DFT results

At the CHGNet 0.3.0 (machine-learned potential) level, Sc2B3N5 (R3m) shows a volume of 8.8 Å³ per atom. According to DFT (PBEsol), rhombohedral AsCdGeP (R3m) (-3% uniaxial strain along [0001], other dimensions held) has a mean distance to the nearest neighbour of 2.422 Å, a shortest distance from As to its first shell of neighbours of 2.354 Å and a longest distance from As to its first shell of neighbours of 2.508 Å. According to SevenNet-0 (machine-learned potential), Ca3PF3 (Pm-3m) has an energy of formation of -2.63 eV per atom. According to DFT (PBE), tetragonal BaFe2O6Pb (P4/mmm) (on the lattice of SrFe2PbO6) has a mean distance to the nearest neighbour of 2.088 Å and a mean distance from the Ba site to its 12 nearest neighbours of 2.760 Å. According to DFT (PBEsol), Mg2BVO6 (R3) has a mean electron mass of 2.85 electron masses. At the SevenNet-0 (machine-learned potential) level, AgCu2Sn (F-43m) shows a volume of 16.3 Å³ per atom. At the DFT (PBEsol) level, cubic AuH3Hg (Pm-3m) shows a density of 11.89 g/cm³, a mean distance to the nearest neighbour of 2.071 Å, a lattice constant a of 3.825 Å and a mean distance from the Au site to its 12 nearest neighbours of 2.704 Å. According to SevenNet-0 (machine-learned potential), tetragonal Ag4GdLaSn4 (P4mm) (+1% biaxial strain in the (110) plane) has an energy relative to the unstrained cell of 1.073 meV/atom and a mean in-plane stress, positive in tension of 0.704 GPa. At the PBE+D3(BJ) level, 1T-tin diselenide (remark: doubtful) shows a mean electronic relative permittivity of 13.24. Experiment gives it an electronic permittivity of 10.7 (in the basal plane). At the DFT (PBEsol) level, an atomically thin sheet of Bi4S3Te3 (+1% uniaxial strain in its plane, at right angles to a shortest lattice vector) (remark: doubtful) shows a hole mass (harmonic mean over directions) of 0.698 m_e. At the PBE+D3(BJ) level, wurtzite magnesium oxide (P63mc) (-1.6% uniaxial strain along [1-100]) shows an energy relative to the unstrained cell of 1.093 meV/atom and a uniaxial stress, positive in tension of -1.694 GPa. At the PBEsol+U level, orthorhombic Hf3O8Ti (Amm2) shows a calculated band gap of 3.23 eV. According to PBE+D3(BJ), orthorhombic S8VW3 (Imm2) has a volume of 17.1 Å³ per atom. At the SevenNet-0 (machine-learned potential) level, orthorhombic NbO10Ta3 (Pmm2) shows an energy of formation of -2.77 eV per atom. According to DFT (PBEsol), Ti6CN5 (C2/m) (-1% biaxial strain in the (100) plane) has a volume of 9.3 Å³ per atom. At the SCAN level, C49 HfSi2 (Cmcm) shows a density of states within about 0.2 eV of the Fermi level of 0.219 states/eV per atom. According to PET-OMat-S (machine-learned potential), tetragonal HfO4Zr (P-4m2) has a lowest optical phonon at the zone centre (negative if imaginary) of 72.95 cm⁻¹. At the r2SCAN+rVV10 level, cubic AlRu2W (Fm-3m) shows a calculated band gap of 0.00 eV. According to DFT (LDA), monoclinic Cd5Hg3Te8 (Pm) (Pm order with 33% unlike pairs) (remark: doubtful: the gap is so narrow that the bands may be crossed or inverted) has a calculated band gap of 0.02 eV. According to DFT (PBEsol), SnGe4Pb (C2) has a calculated band gap of 0.00 eV. According to DFT (PBEsol), rhombohedral Mo3Nb2W2 (R3m) (at 20 GPa) has a lattice constant a of 2.939 Å, a lattice constant c of 42.91 Å, a density of 13.06 g/cm³, a mean distance to the nearest neighbour of 2.631 Å, a shortest distance from Nb to its first shell of neighbours of 2.654 Å and a longest distance from Nb to its first shell of neighbours of 2.939 Å. At the DFT (PBEsol) level, orthorhombic GeO4Pb (Pmn21) shows a density of 8.125 g/cm³, a mean distance to the nearest neighbour of 1.969 Å, a lattice constant a of 3.142 Å, a lattice constant b of 9.659 Å, a lattice constant c of 4.630 Å and a mean distance from the Pb site to its 6 nearest neighbours of 2.152 Å. According to DFT (PBE), rhombohedral Ca4O6Pd (R-3c) (-3.6% biaxial strain in the (0001) plane) has a hole mass (harmonic mean over directions) of 1.882 m_e, an energy relative to the unstrained cell of 22.88 meV/atom and a mean in-plane stress, positive in tension of -8.038 GPa. At the DFT (PBEsol) level, tetragonal AsIn2P (P-4m2) (+0.8% biaxial strain in the (110) plane) shows a lattice constant a of 4.224 Å, a lattice constant c of 6.010 Å, a density of 5.196 g/cm³, a mean distance to the nearest neighbour of 2.578 Å, a shortest distance from As to its first shell of neighbours of 2.621 Å and a longest distance from As to its first shell of neighbours of 2.621 Å. At the GLLB-SC level, orthorhombic Ba3O8SrZr2 (Amm2) (-1.5% uniaxial strain along [001]) (remark: doubtful) shows a mean electron mass of 0.63 electron masses. According to DFT (PBE), hexagonal FeI3O9 (P63) (+0.8% uniaxial strain along [0001]) (remark: not the ground state) has a uniaxial stress, positive in tension of 0.167 GPa. At the DFT (PBE) level, cubic CaLaO6Ti2 (Fm-3m) shows a bulk modulus of 181 GPa. According to DFT (PBE), rutile GeO2 (P42/mnm) has an energy of formation of -1.61 eV per atom. When GeO2 (P42/mnm) is measured, the formation enthalpy is -580 kJ/mol (tetragonal, 298 K). According to DFT (PBE), orthorhombic Hf2IrNbO8 (Cmm2) (+2.4% uniaxial strain along [100]) has a calculated smallest direct gap of 0.609 eV. At the GLLB-SC level, trigonal BGaP2 (P3m1) (+1.6% biaxial strain in the (0001) plane, other dimensions held) shows a calculated smallest direct gap of 1.345 eV. According to DFT (PBEsol), rhombohedral N6NbTa5 (R3) (at 12 GPa) has a change in volume of -4.331 %. At the DFT (PBEsol) level, Cu2HfVO4 (P4/mmm) (at 16 GPa) shows a density of states within about 0.2 eV of the Fermi level of 0.325 states/eV per atom, a spin polarisation near the Fermi level of 36.58 % and a largest spin moment on one atom of 2.006 μB.